vdW-DF-cx run on orthorhombic InOBr (Pmmn, no. 59), +3% axial strain in the [010] direction finished: volume = 22.3 Å³ per atom
revPBE+D3(BJ) run on anti-K2NiF4-type Sr4P2O, (001) biaxial strain, ε = +4.5% finished: hole mass (harmonic mean over directions) = 0.514 m_e
r2SCAN run on trigonal Al3PAs2 (P3m1, no. 156) (remark: without LO-TO splitting) finished: top optical phonon = 434 cm⁻¹
PET-MAD-S 1.6 (machine-learned potential) run on rhombohedral Na2Br3 (R-3c, no. 167) finished: volume = 28.2 Å³ per atom
r2SCAN run on Ga4AlP5 (R3m), +6.75% shear strain between [11-20] and [1-100] finished: calculated smallest direct gap = 1.853 eV
PBE run on tetragonal Fe2CoSi (P4/mmm, no. 123) finished: energy of formation = -0.27 eV per atom
PET-OMAD-S (machine-learned potential) run on orthorhombic CsPbClI2 (Pmmm, no. 47) finished: bulk modulus = 17 GPa
LAK run on cubic SrZrO3 (Pm-3m) (remark: doubtful: it includes the strain energy of another functional's geometry) finished: energy of formation = -3.61 eV per atom [measured: SrZrO3 (Pnma): formation enthalpy -1767.3 kJ/mol (298 K)]
r2SCAN run on tetragonal GaAl2Sb3 (I-4m2, no. 119) finished: volume = 29.3 Å³ per atom
PBEsol run on orthorhombic Rb2S3 (Cmc21, no. 36) finished: density = 3.037 g/cm³, mean distance to the nearest neighbour = 2.557 Å, lattice constant a = 7.355 Å, lattice constant b = 10.47 Å, lattice constant c = 7.586 Å, mean distance from the Rb site to its first shell of neighbours = 3.406 Å [measured: density 2.68 g/cm³, a = 7.513, b = 10.375, c = 7.769 Å (diffraction, on the paper's own axes)]
r2SCAN run on MnCl3 (R-3) finished: largest spin moment on one atom = 3.799 μB
SevenNet-0 (machine-learned potential) run on monoclinic SrZrC4 (C2/m, no. 12) (remark: without LO-TO splitting) finished: top optical phonon = 1669 cm⁻¹
LDA run on Cs2O, sheet finished: mean in-plane Young's modulus of the sheet = 20.37 N/m
r2SCAN run on matlockite-type BaFCl (P4/nmm), at 1 GPa finished: volume = 22.9 Å³ per atom [measured: BaFCl (P4/nmm) at ambient pressure: volume 23.25 Å³/atom (diffraction)]
LDA run on tetragonal Mg2CdZnO4 (P4mm, no. 99) (remark: doubtful: it includes the strain energy of another functional's geometry) finished: energy of formation = -2.15 eV per atom
r2SCAN run on LaAlPb (I41md), on the lattice of LaAlGe finished: mean distance to the nearest neighbour = 2.744 Å, mean distance from the Pb site to its 3 nearest neighbours = 2.492 Å